First-principles data

* InGa2Al2Sb5 (R3m, rhombohedral), (11-20) facet, 6.7 Å thick: GGA-PBE ionization potential 4.72 eV
* RuCuAl4 (R-3m), (11-20) surface, 8.2 Å film: GGA-PBE calculated E_g 0.00 eV
* GeSi5N8 (I-4, tetragonal), neutral interstitial nitrogen, supercell of 28 atoms: GGA-PBE calculated widest DOS gap near the Fermi level E_F 1.230 eV, calculated energy gap between occupied and unoccupied states 0.567 eV
* B2 PdIn, (110) facet, 9.2 Å thick: GGA-PBEsol surface energy per unit area 0.93 J/m^2
* HfTaZr2Ti4Si8 (Cm, monoclinic): WC (remark: doubtful: it includes the strain energy of another functional's geometry) formation enthalpy -0.82 eV per atom
* Cr2Cl3Br3, sheet: HSE calculated E_g 3.36 eV
* hexagonal molybdenum ditelluride, 2D form, thickness of 3 layers: rSCAN conduction band minimum below the vacuum level 4.03 eV; vs measured: MoTe2 (P63/mmc): electron affinity 4.14 eV (film, 5.6 nm, UPS valence edge combined with the Tauc gap)
* Sc2PtZn, (110) slab, thickness ≈ 9 Å, Ta substituted for the outermost Sc: GGA-PBE N(E) within ~0.2 eV of E_F 0.818 states/eV per atom
* BaGa2As2 (P21/c, monoclinic), (010) facet, 20.2 Å thick: PBE0@PBE calculated E_g 1.77 eV
* arsenopyrite-type cobalt diantimonide: GGA-PBE N(E) within ~0.4 eV of E_F 0.264 states/eV per atom
* BaPb3 (R-3m), (0001) surface, 5.7 Å film: GGA-PBEsol surface energy per unit area 0.39 J/m^2
* Bi2Se3 (bismuth selenide) (Pnma, orthorhombic), (010) facet, 4.1 Å thick: DFT-LDA (remark: doubtful: it includes the strain energy of another functional's geometry) surface energy per unit area 0.48 J/m^2